Crystal, Symmetry, measured, Theory, Result
cubic Al2Zr3SiN, Fd-3m, -, r2SCAN, density 5.51 g/cm³; energy above competing phases 206 meV/atom; cohesive energy 5.71 eV/atom; states at Fermi level 0.40 per eV per atom
tetragonal Al2PtFe, P4/mmm, -, r2SCAN, shear modulus 80 GPa; Young's modulus 208 GPa
InGaN2, Pna21, "In0.5Ga0.5N (alloy, wurtzite, P63mc): band gap = 1.75 eV (film, 295 K, optical absorption)", r2SCAN+rVV10, theoretical least direct gap 0.98 eV
hexagonal Nb4BaNa2O8, P63/mmc, -, r2SCAN+rVV10, bulk modulus 158 GPa